First-principles data

With PET-OMat-S (machine-learned potential), we obtain for iridium in I4/mmm, No. 139 a volume of 15.0 Å³/atom. Experimentally, Ir (Fm-3m) has a volume of 14.15 Å³/atom (diffraction).

Calculations on Nb$_2$CuCS$_2$ in P3m1, No. 156 (-1.5% biaxial strain parallel to (11-20)) with HSE06 yield a volume of 14.3 Å³/atom.

With PBEsol, we obtain for SnSi$_3$Ge$_6$ in Cm, No. 8 (at a pressure of 4 GPa) a volume of 21.8 Å³/atom.

With HSE06, we obtain for CaLa$_2$CSn in P4/mmm, No. 123 a volume of 27.4 Å³/atom.

With HSE06, we obtain for Mg$_3$IrAu$_2$ in P4/mmm, No. 123 a volume of 16.6 Å³/atom.

With MACE-MPA-0 (machine-learned potential), we obtain for MgTlO$_6$Cl in P312, No. 149 a volume of 11.9 Å³/atom.

With Buckingham (force field), we obtain for brookite (titanium(IV) oxide) (uniaxial [001] strain of +1.6%) a volume of 10.6 Å³/atom. Measurements on unstrained TiO2 (Pbca) find a volume of 10.72 Å³/atom (diffraction).

Calculations on VRuIrGa in F-43m, No. 216 (at a pressure of 1.5 GPa) with HSE06 yield a volume of 13.4 Å³/atom.

Calculations on CsAuHgTe2 in Cmme with r²SCAN+D3(BJ)-ATM yield a volume of 36.8 Å³/atom.

With MS1, we obtain for ScTiN in P-6m2, No. 187 a volume of 14.1 Å³/atom.

With HSE06, we obtain for TiVPd$_2$Si$_4$ in P4/mmm, No. 123 a volume of 13.6 Å³/atom.

With HSE06, we obtain for D1a MoNi$_4$ a volume of 11.2 Å³/atom. When MoNi4 (I4/m) is measured, the volume is 11.66 Å³/atom (diffraction).

Calculations on TaWCo$_6$ in P4/mmm, No. 123 with vdW-DF3-opt2 yield a volume of 11.5 Å³/atom.

With MACE-MPA-0 (machine-learned potential), we obtain for ScTiFeRe3 in R3m a volume of 16.2 Å³/atom.

Calculations on MgTe in Fm-3m (+1.5% biaxial strain in the (001) plane) with LDA yield a volume of 25.5 Å³/atom. In experiments on unstrained MgTe (P63mc), the volume is 32.42 Å³/atom (diffraction).

With r2SCAN, we obtain for KAlO2 in Pna21 a volume of 14.5 Å³/atom. Experiment gives KAlO2 (Pbca) a volume of 14.35 Å³/atom (300 K, diffraction).